Simulation summary

GaGd3O6 (Cm, no. 8) | DFT-PBEsol | mean distance from Ga to its 4 nearest neighbours: 1.914 Å | mean distance from Gd to its 4 nearest neighbours: 2.256 Å
ordered Ga0.75Al0.25P0.25Sb0.75 (Cm, no. 8), -2% biaxial strain in the (010) plane | PET-OMat-S (machine-learned potential) | energy relative to the unstrained cell: 7.756 meV/atom | mean in-plane stress, positive in tension: -2.270 GPa
PdPt2Bi2 (R-3m), +2% biaxial strain in the (0001) plane | DFT-HSE06 | density of states within about 0.2 eV of the Fermi level: 0.348 states/eV per atom | energy relative to the unstrained cell: 8.797 meV/atom | mean in-plane stress, positive in tension: 3.282 GPa
MgNbSb (P4/nmm) | DFT-PBEsol | resistivity times mean free path, ρλ (along c): 26.59 10⁻¹⁶ Ω m²
SnSi2Ge3 (I-4m2, no. 119) | PET-OMat-S (machine-learned potential) | volume: 24.4 Å³/atom
Mo4HfSe10 (P-3m1, no. 164), on the lattice of HfSn4Se10 | rVV10 (remark: without LO-TO splitting) | highest zone-center phonon frequency: 197 cm-1
FeCa2H6 (Fm-3m, no. 225) | B3LYP | calculated smallest direct gap: 4.219 eV
rock-salt YS (Fm-3m) | DFT-PBEsol | density of states within about 0.4 eV of the Fermi level: 0.419 states/eV per atom | shear modulus (Hill average): 47.32 GPa | Young's modulus (Hill average): 123.3 GPa | elastic constant C11: 265.0 GPa | elastic constant C12: 23.95 GPa | elastic constant C44: 22.29 GPa; vs experimental value: shear modulus 48.88 GPa (NaCl type, polycrystal), Young's modulus 125.5 GPa (single crystal, isotropic average of ultrasonic single-crystal elastic constants), C11 250 GPa, C12 20 GPa, C44 30 GPa
SnCsSb (R3m, no. 160) | mBEEF | formation energy: -0.38 eV/atom
MoW3N2 (Pmm2) | SevenNet-0 (machine-learned potential) | formation energy: -0.21 eV/atom
ordered InTe0.5S0.5 (Pmn2_1, no. 31), +1% uniaxial strain along [001] | mTASK | calculated smallest direct gap: 2.136 eV
Al3Ru4Ge (Im-3m, no. 229) | DFT (LDA) | volume: 12.9 Å³/atom